Calculated properties

Formula & Space group & System & lab value & Functional & Remark & Result \\
\hline
SrBrI & - & sheet & - & PBEsol & without LO-TO splitting & highest-frequency Γ mode without LO–TO splitting 160 cm^-1 \\
monoclinic indium monoselenide & - & - & InSe (phase not stated): electron mass 0.143 m_e & vdW-DF-cx & - & conduction-band effective mass 0.20 mₑ \\
WSTe & P-3m1 & - & - & PBE+D3(BJ) & - & volume per atom 21 Å³ per atom \\
Bi2LuAlO6 & R3, No. 146 & - & - & RPBE & doubtful: it includes the strain energy of another functional's geometry & enthalpy of formation -2.0 eV atom⁻¹ \\
cubic K3Bi & Fm-3m & - & - & PBE & doubtful: the gap is so narrow that the bands may be crossed or inverted & calculated minimum direct band gap 0.125 eV \\
InGa3N4 & Pm-3m, No. 221 & - & - & WC & - & average DOS within approximately ±0.2 eV of the Fermi level 0.075 states/eV per atom \\
InAlN2 & P3m1 & +1% uniaxial strain along [0001] & Al0.5In0.5N (alloy, wurtzite, P63mc): optical gap 2.56 eV (film, sputtered on sapphire, degenerate n-type 10^20-10^21 cm-3, Burstein-Moss shifted) & GW (G0W0 from PBE) & - & calculated minimum direct band gap 1.785 eV \\
PbHgF3 & R3c, No. 161 & - & - & SevenNet-l3i5 (machine-learned potential) & - & enthalpy of formation -1.8 eV atom⁻¹ \\
TaNbO5 & P2/m, No. 10 & - & - & HSE06@PBE & doubtful: the cells may differ in a second way, such as a distortion that only some of them made, so their differences needn't come from the stated change & calculated electronic band gap 3.8 eV \\
ScPb2NbO6 & Pmm2, No. 25 & +1.6% uniaxial strain along [010] & unstrained ScPb2NbO6 (alloy, Pm-3m): band gap 3.2 eV (optical absorption edge) & HSE03 & doubtful: the step to a band edge, which was taken from another method's bands, may not hold here & calculated electronic band gap 3.3 eV \\
Ge5Si9 & Imm2, No. 44 & +1.12% shear strain between [100] and [001] & - & PBEsol & - & strain energy per atom 0.569 meV/atom; shear component of the stress tensor 0.779 GPa \\
TiReS3Se & P3m1, No. 156 & at 1.5 GPa & - & PBE+D3(BJ) & - & average DOS within approximately ±0.2 eV of the Fermi level 0.672 states/eV per atom \\
palladium ditelluride (PdTe2) & P-3m1, No. 164 & +2% biaxial strain in the (0001) plane & - & r2SCAN & - & average DOS within approximately ±0.2 eV of the Fermi level 0.487 states/eV per atom \\
PrAu2Al2 & P4/nmm, No. 129 & -0.75% biaxial strain in the (110) plane & - & PBEsol & - & out-of-plane strain normal to (110) 0.742 % \\
GaCrP & P-62m & - & - & LDA & doubtful: it includes the strain energy of another functional's geometry & enthalpy of formation -0.1 eV atom⁻¹ \\
Zr3TiO8 & C222, No. 21 & - & - & rigid-ion Morse (force field) & - & volume per atom 14 Å³ per atom \\
potassium iodide (KI) & Fm-3m, No. 225 & - & band gap 6.2 eV (rocksalt) & GW (G0W0 from LDA) & - & calculated minimum direct band gap 5.988 eV \\
Re2WTiTe8 & Pm, No. 6 & - & - & PBE+D3(BJ) & - & volume per atom 24 Å³ per atom \\
ZrWMo2S8 & Pmm2, No. 25 & - & - & PBE+D3(BJ) & doubtful: the average over energy may be far from the value at the Fermi level itself, and can even change the other way & average DOS within approximately ±0.4 eV of the Fermi level 0.300 states/eV per atom \\
AlPb2BiO6 & Fm-3m & - & - & PBE & - & mass per unit volume 9.354 g/cm³; average distance from each atom to its closest neighbor 2.136 Å; length of lattice vector a 8.093 Å; mean distance d_avg of the 6 nearest atoms from the Al site 1.932 Å \\
magnesium telluride (MgTe) & Fm-3m, No. 225 & - & - & PBEsol & - & incompressibility 50 GPa \\
BaSrZr2O6 & Pmm2 & at 3 GPa & - & PBEsol & doubtful & reciprocal of the direction-averaged inverse hole effective mass 1.216 mₑ \\
half-Heusler HfPtGe & F-43m & - & - & PW91 & - & conduction-band effective mass 0.25 mₑ \\
iron (Fe) & Fm-3m, No. 225 & - & - & AM05 & - & C12 241.3 GPa; C44 269.8 GPa \\